DFT results

niobium(III) nitride (NbN) (space group P6₃mc)
functional: DFT (PBEsol)
length of lattice vector a: 3.156 Å
unit-cell parameter c: 5.973 Å
ρ: 6.892 g/cc
avg. NN distance rNN: 1.971 Å
measured: NbN (hexagonal): density = 8.43 g/cm³

Bi2RuFeO6 (space group R3)
functional: DFT (PBEsol)
remark: not the ground state
E_f: -1.1 eV/atom

Ag₂CuSn (space group Pm), +1.6% axial strain along [010] at fixed cross-section
functional: rev-vdW-DF2
calculated electronic band gap: 0.0 eV

SnPtS₄ (space group P3m1), (0001)-plane biaxial strain: -0.8%
functional: PBE0
calculated electronic band gap: 2.1 eV

Hf₄NbN₅ (space group I4/mmm), (001)-plane biaxial strain: +4.5%
functional: RPBE
electronic density of states near the Fermi level (within about 0.2 eV): 0.383 states/eV per atom

ScB5P6 (space group Amm2)
functional: optB88-vdW
electronic density of states near the Fermi level (within about 0.4 eV): 0.176 states/eV per atom

GaInAl₂N₄ (space group P4/mmm), at 2 GPa
functional: AM05
remark: doubtful
orientationally averaged effective hole mass (harmonic average): 0.434 m0

CoPtPd2Ni4 (space group P4mm)
functional: r2SCAN meta-GGA
net magnetization: 0.8 μ_B/atom

cubic calcium difluoride
functional: DFT (PBEsol)
orientationally averaged effective hole mass (harmonic average): 1.880 m0

RbMg3MnF9 (space group P-6c2)
functional: PBE+U
E_f: -3.5 eV/atom

Li16Nb2N8O (space group R-3), -1.6% biaxial strain in the (0001) plane
functional: DFT (PBE)
me*: 1.04 m0

vanadium dibromide (VBr₂) (space group P-3m1)
functional: PET-OMat-S+D3(BJ) (machine-learned potential)
remark: not the ground state
Hill-averaged shear modulus GH: 17.60 GPa
aggregate Young's modulus Y (VRH): 43.28 GPa
C11: 75.46 GPa
C12: 18.31 GPa
C13: 10.55 GPa
C33: 32.61 GPa

TiCrN₂ (space group P4/mmm)
functional: DFT (PBEsol)
net magnetization: 0.6 μ_B/atom

Co₂Ir (space group I4/mmm)
functional: MACE-MPA-0 (machine-learned potential)
remark: not the ground state; without LO-TO splitting
highest Γ-point phonon frequency: 230 cm-1

carbon dioxide (CO₂) (space group C222₁)
functional: vdW-DF-cx
remark: doubtful: it includes the strain energy of another functional's geometry
E_f: -0.8 eV/atom

Cd3InAlO6 (space group R3m)
functional: SevenNet-l3i5 (machine-learned potential)
average volume per atom: 14 Å³/atom

In₂GaP₃ (space group P3m1), (0001)-plane biaxial strain: +0.5%
functional: GFN1-xTB (tight binding)
average volume per atom: 25 Å³/atom

InGa₆AlN₈ (space group Cm)
functional: DFT (PBEsol)
minimum first-shell coordination distance d_min of Ga: 1.900 Å
maximum distance from Ga to its first-shell neighbors: 1.995 Å

Na₅MnO₄ (space group Pmn2₁)
functional: PBE+U
net magnetization: 0.4 μ_B/atom

AlB₂N₃ (space group P6₃/mmc), at 6 GPa
functional: PBEsol+D3(BJ)
me*: 0.44 m0

TaV2MoCN3 (space group P3m1), +2.4% biaxial strain in the (0001) plane
functional: DFT (PBE)
length of lattice vector a: 2.917 Å
unit-cell parameter c: 10.98 Å
ρ: 8.878 g/cc
avg. NN distance rNN: 2.145 Å
minimum first-shell coordination distance d_min of Mo: 2.187 Å
maximum distance from Mo to its first-shell neighbors: 2.219 Å

RuB2 (space group Pmmn)
functional: PET-MAD-S 1.6 (machine-learned potential)
average volume per atom: 9 Å³/atom
measured: volume = 8.97 Å³/atom (diffraction)

Mg5Au (space group R32)
functional: r2SCAN meta-GGA
average volume per atom: 20 Å³/atom

HgCd2Zn2S5 (space group R3m), +1% biaxial strain in the (0001) plane
functional: Stillinger-Weber (force field)
average volume per atom: 23 Å³/atom

ZrRu₃C (space group Pm-3m), at 2 GPa
functional: DFT (PBEsol)
lowest zone-centre optic mode frequency (negative when imaginary): 166.3 cm-1

TaVCN (space group Pmm2), -0.75% uniaxial strain parallel to [100]
functional: MACE-MPA-0 (machine-learned potential)
ΔE vs. the undeformed cell: 0.968 meV per atom
uniaxial stress (tension positive): -4.086 GPa

12R-plumbous iodide
functional: r2SCAN+rVV10
calculated electronic band gap: 2.6 eV
measured: PbI2 (P-3m1): band gap = 2.53 eV (low temperature, exciton energy plus binding energy, exciton spectroscopy)

MnFeCo₂Ni₄ (space group Pmm2), -1% uniaxial strain parallel to [100]
functional: r2SCAN meta-GGA
net magnetization: 1.6 μ_B/atom

KLaSn₂Se₆ (space group P4/mmm)
functional: PET-OMAD-S (machine-learned potential)
average volume per atom: 29 Å³/atom

zinc-blende ZnS (space group F-43m)
functional: DFT (PBEsol)
calculated electronic band gap: 2.2 eV
measured: band gap = 3.7 eV (zinc blende)

sodium orthostannate (Na₄SnO₄) (space group P-1), -1% uniaxial strain parallel to [001]
functional: DFT (PBE)
me*: 0.38 m0

In₃PAsBi (space group Pm)
functional: DFT (PBE)
mean distance d_avg of the 4 nearest atoms from the Bi site: 2.886 Å